Simulation summary

Q: What does EAM (force field) give for tetragonal FePdCo2 in I4/mmm, no. 139 (+2.4% equibiaxial strain in (001))?
A: The volume is 12 Å³ per atom.

Task: estimate the DFT (PBEsol) result for cubic In4Sb3P in P-43m, no. 215.
Answer: volume 32 Å³ per atom

Q: What does DFT (PBE) give for hexagonal K6ZnSe4 in P6_3mc, no. 186 (+1.5% equibiaxial strain in (0001))?
A: The volume is 34 Å³ per atom.

Q: What does MACE-MPA-0 (machine-learned potential) give for tetragonal Pb2HfZrO6 in P4/mmm, no. 123?
A: The volume is 15 Å³ per atom.

Q: What does MACE-MPA-0 (machine-learned potential) give for tetragonal SrCaGaTaO6 in I-4, no. 82 (+1.2% equibiaxial strain in (001))?
A: The volume is 13 Å³ per atom.

Q: What does PBE+U give for SrLa3VO8 in Cmcm?
A: The volume is 17 Å³ per atom.

Task: estimate the DFT (PBEsol) result for cubic Cr6GaAl in Pm-3, no. 200.
Answer: volume 12 Å³ per atom

Q: What does vdW-DF2 give for monoclinic Zr2Mo5CrN8 in P2/m, no. 10 (under 3 GPa)?
A: The volume is 11 Å³ per atom.

Task: estimate the r2SCAN meta-GGA result for rhombohedral Hf4Ti3N7 in R-3m, no. 166 (uniaxial [0001] strain of +4.5%).
Answer: volume 11 Å³ per atom

Q: What does DFT (PBEsol) give for wurtzite cadmium(II) oxide in P6_3mc, no. 186?
A: The volume is 16 Å³ per atom.
Measurements on CdO (Fm-3m) find a volume of 12.95 Å³/atom (diffraction).

Task: estimate the revPBE result for TiPdSi in F222.
Answer: volume 15 Å³ per atom

Q: What does DFT (PBE) give for δ-Ni2Al3?
A: The volume is 14 Å³ per atom.